DFT results

compound & space group & system & functional & remark & result & experiment \\
\hline
wurtzite SiGe & P6$_3$mc, no. 186 & - & GFN1-xTB (tight binding) & - & volume per atom 23 Å³/atom & - \\
ZrO2 & P42/nmc & -2% biaxial strain in the (110) plane & PBEsol & - & total energy per atom referenced to zero strain 13.07 meV per atom; mean biaxial stress (tension positive) -9.505 GPa & - \\
Sr2SbNbO6 & P4/mmm & - & PBEsol & - & volume per atom 15 Å³/atom & - \\
rhombohedral KNbO$_3$ & R3m, no. 160 & at p = 4 GPa & PW91 & without LO-TO splitting & ω$_{max}$(Γ) 574 cm^-1 & KNbO3 (R3m) at ambient pressure: highest zone-centre phonon 600 cm⁻¹ (A1(TO) frequency) \\
WMoO5 & I4mm & - & PET-MAD-S 1.6 (machine-learned potential) & - & frequency of the lowest Γ-point optical mode (negative values denote imaginary frequencies) -201.4 cm^-1 & - \\
SrBi2Cr2O7 & C2 & - & PBE+U & - & volume per atom 16 Å³/atom & - \\
LaZn & Pm-3m & - & PBEsol & - & electronic DOS in a window of about ±0.2 eV centered on the Fermi energy 1.009 states/eV per atom; mean Fermi speed 4.269 10⁵ m/s; polycrystalline shear modulus in the Voigt-Reuss-Hill approximation 26.84 GPa; Young's modulus (Voigt–Reuss–Hill average) 68.90 GPa; elastic stiffness constant C$_{11}$ 73.35 GPa; elastic stiffness constant C$_{12}$ 42.94 GPa & - \\
SnSrHf$_2$O$_6$ & P4/mmm, no. 123 & - & revPBE & doubtful & m$_e$* 0.86 m_0 & - \\
TaVC$_2$ & P$\bar{6}$m2, no. 187 & under uniaxial strain of -1% in the [0001] direction & LDA & - & electronic DOS in a window of about ±0.2 eV centered on the Fermi energy 0.418 states/eV per atom; total energy per atom referenced to zero strain 1.068 meV per atom; uniaxial tensile stress (negative in compression) -3.818 GPa & - \\
NdFeSn & Amm2, no. 38 & - & PBE & - & volume per atom 22 Å³/atom & - \\
Pb$_3$Ti$_2$SnO$_9$ & Cm, no. 8 & under uniaxial strain of -2% in the [001] direction & PBE & - & volume per atom 14 Å³/atom & - \\
LuMn2Si2 & I4/mmm & - & PBEsol & - & electronic DOS in a window of about ±0.2 eV centered on the Fermi energy 0.514 states/eV per atom; spin polarisation in the vicinity of the Fermi level 0.40 %; largest atomic spin magnetic moment 1.750 μ_B & - \\
Bi2Te3 & R-3m & -0.75% biaxial strain in the (0001) plane & LDA & - & total energy per atom referenced to zero strain 0.822 meV per atom; mean biaxial stress (tension positive) -0.540 GPa & - \\
Mg$_3$Zn$_2$CdS$_3$Se$_3$ & P31m, no. 157 & - & PBEsol & - & total (electronic + ionic) dielectric constant 9 & - \\
Hf2Cr3B6 & Cmmm & - & PBE & - & volume per atom 10 Å³/atom & - \\
NaCl-type RbH & - & (001) in-plane biaxial strain of -1% & LDA & - & m$_e$* 0.44 m_0 & - \\